formula & symmetry & case & functional & remark & result & measured \\
\hline
CsSbS2 & P2_1/c, no. 14 & - & BEEF-vdW & - & lattice constant a 8.229 Å; lattice constant b 10.035 Å; lattice constant c 7.192 Å; cell angle β 100.06 degrees & a = 7.715, c = 7.059 Å (structure determination, on the paper's own axes) \\
CdCl2-type manganese chloride & - & - & PBEsol & - & formation energy -1.0 eV per atom & formation enthalpy = -481.3 kJ/mol (hexagonal) \\
NaCaB5O6(OH)6·5H2O & P-1 & - & MS2 & - & lattice constant a 6.667 Å; lattice constant b 8.812 Å; lattice constant c 12.853 Å; cell angle α 105.32 degrees; cell angle β 90.40 degrees; cell angle γ 109.30 degrees & - \\
titanium beryllide & I4/mmm, no. 139 & - & revPBE+D3 & - & elastic constant C33 354 GPa; elastic constant C44 158 GPa; elastic constant C66 144 GPa & - \\
Re2Al & I4/mmm, no. 139 & - & r2SCAN+D4 & - & lattice constant a 2.979 Å; lattice constant c 9.537 Å & a = 2.98, c = 9.58 Å (powder) \\
Ta4AlC3 & P6_3/mmc, no. 194 & - & HSE06 & without LO-TO splitting & highest zone-center phonon 701 cm⁻¹ & highest zone-centre phonon = 685 cm⁻¹ (α, highest Raman-active mode, E1g, Raman spectroscopy) \\
calcium gallate & Pna2_1, no. 33 & - & HSEsol & - & volume 13 Å³ per atom & volume = 12.69 Å³/atom (diffraction) \\
δ-MoN & P63mc & - & revPBE+D3 & - & isotropic shear modulus 234 GPa; isotropic Young's modulus 577 GPa; isotropic Poisson's ratio 0.235; elastic constant C11 577 GPa; elastic constant C12 206 GPa; elastic constant C13 237 GPa & shear modulus = 190 GPa (ultrasonic sound velocities) \\
hexagonal close-packed ruthenium metal & - & - & revPBE+D3 & - & elastic constant C33 713 GPa; elastic constant C44 208 GPa; elastic constant C66 217 GPa & C33 = 624.2 GPa (hcp), C44 = 181 GPa (hexagonal, single crystal, 298 K), C66 = 187.5 GPa (hcp, 300 K) \\
diamond (carbon) & - & - & SCAN & - & elastic constant C33 1137 GPa; elastic constant C44 598 GPa; elastic constant C66 598 GPa & C44 = 550 GPa (diamond, single crystal, 298 K) \\
Li2In2GeS6 & Cc & - & HSE06 & - & calculated least direct gap 3.19 eV & band gap = 3.45 eV \\
beta-UO3 & P21 & - & vdW-DF2 & - & volume 17 Å³ per atom & UO3 (Pm-3m): volume = 18.06 Å³/atom (diffraction) \\
ordered In0.5Al0.5P & I-42d, no. 122 & - & r2SCAN & - & lattice constant a 5.688 Å & - \\
SmPd2Al3 & P6/mmm, no. 191 & - & r2SCAN & - & formation energy -0.9 eV per atom & - \\
Na2Ga2GeS6 & Fdd2 & on the r2SCAN structure & LC-ωPBE & - & calculated least direct gap 8.94 eV & band gap = 3.29 eV (orthorhombic) \\
NH4Cl & P-43m & - & LAK & - & bulk modulus 30 GPa & NH4Cl (solid, Pm-3m): bulk modulus = 18.5 GPa (single crystal, 290 K, single-crystal elastic constants) \\
B11 TiAu & - & - & vdW-DF3-opt2 & - & formation energy -0.5 eV per atom & - \\
CsBi3Se5 & Pnma, no. 62 & - & r2SCAN & - & lattice constant a 22.953 Å; lattice constant b 4.184 Å; lattice constant c 12.502 Å & a = 22.74, b = 4.171, c = 12.472 Å (293 K, diffraction, on the paper's own axes) \\
gold monoselenide & C2/m, no. 12 & - & r2SCAN & - & lattice constant a 8.725 Å; lattice constant b 3.700 Å; lattice constant c 6.378 Å; cell angle β 105.00 degrees & a = 8.363 Å (powder X-ray diffraction, on the paper's own axes) \\
C15 ZrV2 & Fd-3m & - & BEEF-vdW & - & volume 17 Å³ per atom & volume = 17.09 Å³/atom (diffraction) \\
orthorhombic ZnSb & Pbca & - & SCAN & - & formation energy 0.0 eV per atom & formation enthalpy = -3.5 kcal/mol (298 K) \\
orthorhombic BeSiN2 & Pna21 & - & MS2 & - & lattice constant a 4.961 Å; lattice constant b 5.729 Å; lattice constant c 4.667 Å & a = 4.977, b = 5.747, c = 4.674 Å (diffraction, on the paper's own axes) \\
BiCu3S3 & P212121 & - & SCAN & - & volume 19 Å³ per atom & volume = 19.26 Å³/atom (diffraction) \\
Ru2MnGe & Fm-3m & - & B3LYP & - & volume 14 Å³ per atom & - \\